Simulation summary

Crystal & Symmetry & System & experimental value & Theory & Remark & Highest zone-center phonon [cm⁻¹] \\
\hline
BaSnF6 & R-3m & - & - & DFT-r2SCAN & without LO-TO splitting & 585 \\
CaFeO$_{3}$ & Pm$\bar{3}$m & same cell size and shape as BaFeO$_{3}$ & - & PET-OMat-S (machine-learned potential) & without LO-TO splitting & 442 \\
ZrNi$_{2}$P$_{2}$ & I4/mmm & - & - & DFT-r2SCAN & without LO-TO splitting & 445 \\
Sc$_{2}$O$_{2}$S & P$\bar{3}$m1 & -4.5% [0001] uniaxial strain & - & DFT-r2SCAN & without LO-TO splitting & 540 \\
Cs$_{3}$PS$_{3}$ & R3m & -0.75% [1$\bar{1}$00] uniaxial strain & - & DFT-r2SCAN & without LO-TO splitting & 447 \\
Ba$_{2}$CrSbO$_{6}$ & Fm$\bar{3}$m & +0.75% isotropic strain within the (111) plane & - & DFT-PBEsol & without LO-TO splitting & 708 \\
In$_{5}$Ga$_{2}$P$_{5}$As$_{2}$ & R3m & - & - & DFT-PBEsol & without LO-TO splitting & 359 \\
rutile PbO$_{2}$ & - & +0.75% [100] uniaxial strain & unstrained PbO2 (P42/mnm): highest zone-centre phonon 653 cm⁻¹ (Raman) & DFT-r2SCAN & without LO-TO splitting & 638 \\
D1a MoNi$_{4}$ & - & -1.5% isotropic strain within the (001) plane & - & DFT-HSE06 & without LO-TO splitting & 271 \\
CdNiSnSe4 & I-4 & on the lattice of CdZnSnSe4 & - & DFT-PBEsol & without LO-TO splitting & 233 \\
InSbSeTe$_{2}$ & C2/m & [010] axis strained by +3%, remaining dimensions unchanged & - & r2SCAN+D3(BJ) & without LO-TO splitting & 181 \\
IBr & P21/c & at 2 GPa & - & HSE06+D3(BJ) & doubtful: it relaxed to a cell whose proportions differ from the given one's by over 8%; without LO-TO splitting & 249 \\
Hg$_{2}$Cd$_{4}$S$_{3}$Se$_{3}$ & P3m1 & - & - & SOGGA & without LO-TO splitting & 287 \\
SrGa$_{2}$Te$_{4}$ & Cccm & - & - & PET-OMat-S (machine-learned potential) & without LO-TO splitting & 225 \\
Na$_{2}$ZnO$_{2}$ & R$\bar{3}$m & - & - & DFT-PBEsol & without LO-TO splitting & 395 \\
HfNb5 & Cmmm & - & - & DFT (LDA) & without LO-TO splitting & 192 \\
ZrInAl$_{2}$ & P4/mmm & - & - & DFT-HSE06 & without LO-TO splitting & 292 \\
NaLi$_{2}$BiBr$_{6}$ & R3 & - & - & DFT-HSE06 & without LO-TO splitting & 228 \\
ordered ZrSSe$_{0.5}$Te$_{0.5}$ & P3m1 & +0.5% isotropic strain within the (0001) plane & - & r2SCAN+D3(BJ) & without LO-TO splitting & 317 \\
NiPtCu$_{8}$ & P4/m & +1.6% (001) biaxial strain, out-of-plane dimension fixed & - & EAM (force field) & without LO-TO splitting & 271 \\
GaGeSb & P$\bar{3}$m1 & - & - & DFT-PBEsol & without LO-TO splitting & 243 \\
Pb3Si5Ge8 & R3m & - & - & PET-OMAD-S (machine-learned potential) & without LO-TO splitting & 368 \\
BeCuAs & R$\bar{3}$m & - & - & PET-OMAD-S (machine-learned potential) & without LO-TO splitting & 412 \\
SrTiGe & P4/nmm & - & - & DFT-PBEsol & without LO-TO splitting & 279 \\
NbPd$_{4}$ & I4/m & - & - & DFT-PBEsol & without LO-TO splitting & 202 \\
Ag2HgGeS2Te2 & Fmm2 & - & - & DFT-r2SCAN & without LO-TO splitting & 340 \\
MgIrAgAl & F$\bar{4}$3m & - & - & rev-vdW-DF2 & without LO-TO splitting & 307 \\
Hg2Mg3S5 & R3m & - & - & DFT-PBEsol & without LO-TO splitting & 379 \\
Fe$_{7}$Ga & Fm$\bar{3}$m & - & - & DFT-r2SCAN & without LO-TO splitting & 316 \\
K$_{2}$ZnS$_{2}$ & Ibam & - & - & PET-OMAD-S (machine-learned potential) & without LO-TO splitting & 302 \\
ZB InP & - & +2% (110) biaxial strain, out-of-plane dimension fixed & unstrained InP (zinc blende (B3), F-43m): highest zone-centre phonon 306.9 cm⁻¹ (confocal micro-Raman) & Vashishta (force field) & without LO-TO splitting & 293 \\
Nb2Co & I4/mcm & -1.5% biaxial strain in the (110) plane & - & DFT-HSE06 & without LO-TO splitting & 336 \\